{"formula": "triclinic Ba2LaRuO6", "sg": "P-1", "case": "biaxial ε∥ = -0.5%, (100) plane", "xc": "rev-vdW-DF2", "remark": "not the ground state", "magnetic moment [μ_B/atom]": 0.3}
{"formula": "Mn3HgTe4", "sg": "P1", "case": "-1.5% uniaxial strain along [010]", "xc": "PBEsol", "magnetic moment [μ_B/atom]": 0.0}
{"formula": "trigonal MoVS2Se2", "sg": "P3m1", "case": "at p = 1 GPa", "xc": "HSE12s", "magnetic moment [μ_B/atom]": 0.2}
{"formula": "tetragonal Cs2MnCl4Br2", "sg": "I4/mmm", "xc": "PBEsol+U", "magnetic moment [μ_B/atom]": 0.3}
{"formula": "tetragonal TiCu2Al2", "sg": "I4/mmm", "xc": "PBEsol", "magnetic moment [μ_B/atom]": 0.2}
{"formula": "CaCrOS", "sg": "Cmc21", "xc": "HISS", "magnetic moment [μ_B/atom]": 0.0}
{"formula": "orthorhombic CoPt3O6", "sg": "Cmmm", "case": "at p = 8 GPa", "xc": "HSE06", "remark": "not the ground state", "magnetic moment [μ_B/atom]": 0.3}
{"formula": "Ge2MnSe4", "sg": "R-3m", "xc": "r²SCAN+rVV10", "magnetic moment [μ_B/atom]": 0.5}
{"formula": "CsVS2", "sg": "C2/c", "case": "-2% uniaxial strain along [010]", "xc": "HSE06", "magnetic moment [μ_B/atom]": 0.0}
{"formula": "monoclinic H4CuO2Br2", "sg": "C2/m", "xc": "PBEsol", "remark": "not the ground state", "magnetic moment [μ_B/atom]": 0.1}
{"formula": "hexagonal TiAg3", "sg": "P63/mmc", "case": "biaxial ε∥ = -1%, (0001) plane", "xc": "r²SCAN", "magnetic moment [μ_B/atom]": 0.4}
{"formula": "FePb2", "sg": "P42/mnm", "xc": "HSE06", "remark": "not the ground state", "magnetic moment [μ_B/atom]": 1.0}
{"formula": "D019 WCo3", "xc": "LDA+SOC", "magnetic moment [μ_B/atom]": 0.2}
{"formula": "CoNiCu4", "sg": "P2/m", "xc": "r²SCAN", "magnetic moment [μ_B/atom]": 0.4}
{"formula": "tetragonal Sc2VMoGa2", "sg": "P-4m2", "xc": "LDA", "remark": "doubtful", "magnetic moment [μ_B/atom]": 0.0}
{"formula": "monoclinic Co3Ag2Cu", "sg": "C2/m", "xc": "BEEF-vdW", "magnetic moment [μ_B/atom]": 0.9}
{"formula": "Fe2BiSbO8", "sg": "Immm", "case": "+0.8% uniaxial strain along [100]", "xc": "HSE06", "magnetic moment [μ_B/atom]": 0.0}
{"formula": "monoclinic nickel niobate", "sg": "C2/m", "xc": "HSE06", "magnetic moment [μ_B/atom]": 0.2}
{"formula": "tetragonal Ni2PdIn", "sg": "P4/mmm", "case": "in the Ni2AuIn lattice", "xc": "SCAN", "magnetic moment [μ_B/atom]": 0.2}
{"formula": "orthorhombic TiAg", "sg": "Pmma", "xc": "HSE03", "magnetic moment [μ_B/atom]": 0.7}
{"formula": "TiTaMnIr", "sg": "F-43m", "xc": "r²SCAN", "magnetic moment [μ_B/atom]": 0.2}
{"formula": "α-oxygen", "sg": "C2/m", "xc": "MN15-L", "magnetic moment [μ_B/atom]": 1.0}
{"formula": "FeAu3", "sg": "I4/mmm", "xc": "OFR2", "magnetic moment [μ_B/atom]": 0.8, "experimental value": "FeAu3 (alloy, Fm-3m): saturation moment per atom 0.725 μB"}
{"formula": "L12-ordered CoPt3", "xc": "v2-sregTM", "magnetic moment [μ_B/atom]": 0.8, "experimental value": "saturation moment per atom 0.61 μB"}
{"formula": "orthorhombic BaTiMnBi2O", "sg": "Pmmm", "xc": "BEEF-vdW", "remark": "doubtful", "magnetic moment [μ_B/atom]": 0.5}
{"formula": "L12 PtNi3", "sg": "Pm-3m", "case": "-2% biaxial strain in the (110) plane", "xc": "LDA", "magnetic moment [μ_B/atom]": 0.4, "experimental value": "unstrained PtNi3 (Cu3Au type (L1_2), ordered, Pm-3m): saturation moment per atom 0.38 μB (annealed, ordered; extrapolated to 0 K)"}
{"formula": "cubic ScMnNi4", "sg": "F-43m", "xc": "r²SCAN", "magnetic moment [μ_B/atom]": 0.9}
{"formula": "tetragonal FeAgNi", "sg": "I4mm", "xc": "PBEsol+SOC", "magnetic moment [μ_B/atom]": 1.1}
{"formula": "Ti3ZnAl3Si2", "sg": "P-62m", "case": "on the lattice of Sc3ZnAl3Si2", "xc": "mTASK", "magnetic moment [μ_B/atom]": 0.5}
{"formula": "tetragonal CrMoCo8", "sg": "P4/m", "xc": "PBEsol", "remark": "doubtful", "magnetic moment [μ_B/atom]": 0.7}
{"formula": "monoclinic ordered VSeBr0.5Cl0.5", "sg": "Pm", "xc": "HSE06+D3(BJ)", "magnetic moment [μ_B/atom]": 0.7}
{"formula": "orthorhombic MnNiO2", "sg": "Cmmm", "case": "at p = 8 GPa", "xc": "PBEsol", "magnetic moment [μ_B/atom]": 1.1}